Simulation summary

Hf3TaO in Pm-3m by GGA-PBEsol => density of states within about 0.2 eV of the Fermi energy 0.528 states/eV per atom
Tl3TaS4 in I-43m by HSE => calculated lowest direct band-gap energy E_dir 3.424 eV [experimental value: band gap 2.7 eV (optical absorption edge)]
W2Ti2S7Se in P3m1, +1.5% biaxial strain in the (0001) plane by HSEsol => calculated band-gap energy 0.00 eV
ScRhAu2 in I4/mmm by PET-OMat-S (machine-learned potential) => volume per atom 17.0 Å^3/atom
Ta3Nb3Pt2 in R32 by GGA-PBEsol => formation energy -0.43 eV per atom
AgCuIn2Se4 in I-4, +3% shear strain between [001] and [100] by GGA-PBEsol => E_strained − E_unstrained 1.779 meV/atom, τ 0.752 GPa
Ba4TeO3 in Pm-3m by HSE (remark: doubtful: it includes the strain energy of another functional's geometry) => formation energy -1.92 eV per atom
In2AlP2As in P-3m1 by HSE (remark: without LO-TO splitting) => ω_max(Γ) 285 cm-1
SrTaNO2 in P4mm by HLE16 => mean clamped-ion dielectric constant 5.199, n_∞ (orientational average) 2.280
BaMg2As2 in Fddd by HSE => calculated lowest direct band-gap energy E_dir 1.468 eV
Ba2MgCrO6 in Fm-3m by HSE => formation energy -2.23 eV per atom
Rb3RhH6 in Fm-3m, -1.6% uniaxial strain along [110] by MACE-MPA-0 (machine-learned potential) => E_strained − E_unstrained 0.421 meV/atom, stress along the uniaxial loading direction (positive for tension) -0.531 GPa
Nb3Ru in Immm by GGA-PBEsol => volume per atom 16.4 Å^3/atom
HfRu2Al in R-3m by GGA-PBEsol => formation energy -0.70 eV per atom
BiAlF6 in R-3, at 4 GPa by HSE => volume per atom 12.8 Å^3/atom
ZrAl2Si in I4/mmm by MS2 => density of states within about 0.2 eV of the Fermi energy 0.409 states/eV per atom, Fermi-surface average of v_F 5.259 10⁵ m/s
Sc2O2S in P-3m1, +3% biaxial strain in the (0001) plane by r²SCAN => unit-cell edge length a 3.647 Å, unit-cell parameter c 6.128 Å, ρ 3.622 g cm⁻³, mean distance to the closest neighbouring atom 2.225 Å, minimum distance from O to its nearest neighbors 2.095 Å, maximum first-shell bond length around oxygen 2.165 Å
TaNi2Cu in I-4m2 by EAM (force field) (remark: without LO-TO splitting) => ω_max(Γ) 284 cm-1
HfZrV2Si2 in I4mm by HSE => calculated band-gap energy 0.00 eV
Ga5PBi3Sb in Imm2 by WC => density of states within about 0.2 eV of the Fermi energy 0.102 states/eV per atom
CaAuAlSi2 in I-4m2 by AM05 => density of states within about 0.2 eV of the Fermi energy 0.251 states/eV per atom
IrAl7 in Cmmm by PET-MAD-S 1.6 (machine-learned potential) => G_Hill 52.45 GPa, polycrystalline Young's modulus (Hill) 136.8 GPa, ν_VRH 0.304, v_L (polycrystal) 5.915 km/s, transverse elastic wave velocity in the polycrystal 3.139 km/s, Debye temperature (elastic) 424.8 K
Cs2HgGeSe4 in I-42m, -2.4% uniaxial strain along [110] by r²SCAN => calculated lowest direct band-gap energy E_dir 2.035 eV
L12 CrNi3 by PBEsol+SOC => magnetic moment 0.54 Bohr magnetons per atom